First-principles data

At the PBE0@PBE level, a nanosheet of r-BN (R3m, #160) (1L) shows an ionization potential (IP) of 7.02 eV.
At the HSE06@PBE level, a nanosheet of 4H-GaSe (thickness of 2 layers) shows an ionization potential (IP) of 5.86 eV. In the lab, GaSe (P-6m2) shows an ionisation energy of 5.4 eV (ultraviolet photoemission in ultrahigh vacuum).
At the PBE+D3(BJ) level, the (110) face of B1 LiCl (3.6 Å thick film) shows an ionization potential (IP) of 7.13 eV.
At the DFT (PBEsol) level, the (101) face of TlSe-type InTlTe2 (5.4 Å thick film) (remark: doubtful: the cells may differ in a second way, such as a distortion that only some of them made, so their differences needn't come from the stated change) shows an ionization potential (IP) of 4.88 eV.
At the HSE06@PBE level, the (110) face of zinc blende BeS (F-43m, #216) (15.5 Å thick film) shows an ionization potential (IP) of 7.08 eV.
At the HSE06 hybrid DFT level, a nanosheet of O1 Sn1 (Pmn2_1, #31) (1L) shows an ionization potential (IP) of 5.95 eV. Experiment gives O1 Sn1 (P4/nmm) an ionisation energy of 4.65 eV (film, p-type, measured in air, photoelectron spectroscopy in air).
According to rev-vdW-DF2, a nanosheet of Pt1 S2 (P-3m1, #164) (thickness of 2 layers) has an ionization potential (IP) of 5.59 eV.
According to HSE06@PBE, the (110) face of O5 Ta2 (Cmmm, #65) (11.1 Å thick film) has an ionization potential (IP) of 7.74 eV.
According to DFT (PBE), the (110) face of orthorhombic tridymite (SiO2) (C222_1, #20) (4.4 Å thick film) has an ionization potential (IP) of 8.33 eV. Measurements on SiO2 (amorphous) find an ionisation energy of 9.4 eV.
According to DFT (PBE), the (001) surface of GeTe (Pnma) (6.4 Å film) has an ionization potential (IP) of 4.81 eV.
According to HSE03, the (11-20) face of Be1 S3 Se1 Zn3 (P3m1, #156) (7.5 Å thick film) has an ionization potential (IP) of 6.47 eV.
According to DFT (PBEsol), the (010) face of In1 N5 Sc3 Y1 (Imm2, #44) (4.6 Å thick film) has an ionization potential (IP) of 3.76 eV.